{"formula": "Al2LaO6Y", "sg": "R32, no. 155", "xc": "revPBE", "average electron effective mass [mₑ]": 1.33}
{"formula": "thallium gallium disulfide", "case": "two-dimensional structure, in-plane strain: -1%, biaxial", "xc": "PET-MAD-S 1.6 (machine-learned potential)", "frequency of the lowest Γ-point optical mode (negative values denote imaginary frequencies) [cm-1]": 47.10}
{"formula": "HfSi2O6", "sg": "C222", "case": "at 2 GPa", "xc": "DFT-PBE", "calculated direct gap Eg,dir [eV]": 5.942}
{"formula": "AgIn3", "sg": "I4/mmm, no. 139", "case": "(001) biaxial strain, ε = -1%", "xc": "DFT-PBEsol", "mean atomic volume [Å³ per atom]": 22.1}
{"formula": "zinc oxide", "sg": "P42/mmc, no. 131", "xc": "DFT-PBEsol", "remark": "doubtful", "D(E) averaged from about 0.2 eV below to about 0.2 eV above EF [states/eV per atom]": 0.042}
{"formula": "cesium tin(IV) iodide", "sg": "Fm-3m, no. 225", "case": "ε_[111] = -0.75%, uniaxial", "measured": "unstrained Cs2SnI6 (Fm-3m): a = 11.534 Å (10 K, time-of-flight neutron powder diffraction)", "xc": "DFT-PBE", "unit-cell parameter a [Å]": 12.03, "theoretical density [g cm⁻³]": 4.370, "⟨dNN⟩ [Å]": 3.205, "shortest I–X distance (X in the first shell) [Å]": 2.910, "longest I–neighbour distance in the first coordination sphere [Å]": 2.910, "⟨ε⊥⟩ [%]": 0.180}
{"formula": "C6Cr3Nb2Ta", "sg": "P-6, no. 174", "xc": "PET-OMat-S (machine-learned potential)", "bulk modulus B [GPa]": 260}
{"formula": "CSiW2", "sg": "P4/mmm, no. 123", "case": "constrained to the Ta2SiC lattice", "xc": "PET-OMAD-S (machine-learned potential)", "bulk modulus B [GPa]": 192}